crystal & symmetry & method & average volume per atom [Å3/atom] & measured \\
\hline
Sn3Si5 & P1 & PBE & 25.9 & - \\
Cu$_2$Ni$_5$Co & Pm & EAM (force field) & 11.1 & - \\
B20 NiSi & P213 & SevenNet-0 (machine-learned potential) & 11.5 & NiSi (Pnma): volume = 12.09 Å³/atom (diffraction) \\
AlCuTi$_2$ & Pmmm & r2SCAN & 15.0 & - \\